Calculated properties

tetragonal Sn2P (I4_1/amd, #141) | PBE | mean atomic volume 24.6 Å3/atom
cubic Mg4TeO7 (F-43m, #216), (001) in-plane biaxial strain of -2.4% | PET-OMat-S (machine-learned potential) | mean atomic volume 13.4 Å3/atom
LiVP3O10H (C2) | MACE-MPA-0 (machine-learned potential) | mean atomic volume 15.3 Å3/atom
orthorhombic Al2GeO5 (Pnma, #62) | PBE | mean atomic volume 11.3 Å3/atom
In4PAsSb2 (I-4), +1.5% biaxial strain in the (001) plane | PBE+D3(BJ) | mean atomic volume 31.7 Å3/atom
tetragonal AlCoTi2 (P4/mmm, #123) | MACE-MPA-0 (machine-learned potential) | mean atomic volume 14.4 Å3/atom
cubic Al2NiO4 (Fd-3m, #227), +0.75% [110] uniaxial strain | rigid-ion Morse (force field) | mean atomic volume 9.4 Å3/atom
hexagonal La2O3, under an applied pressure of 3 GPa | PBE (remark: doubtful) | mean atomic volume 16.3 Å3/atom [experiment: La2O3 (Ia-3) at ambient pressure: volume = 18.62 Å³/atom (diffraction)]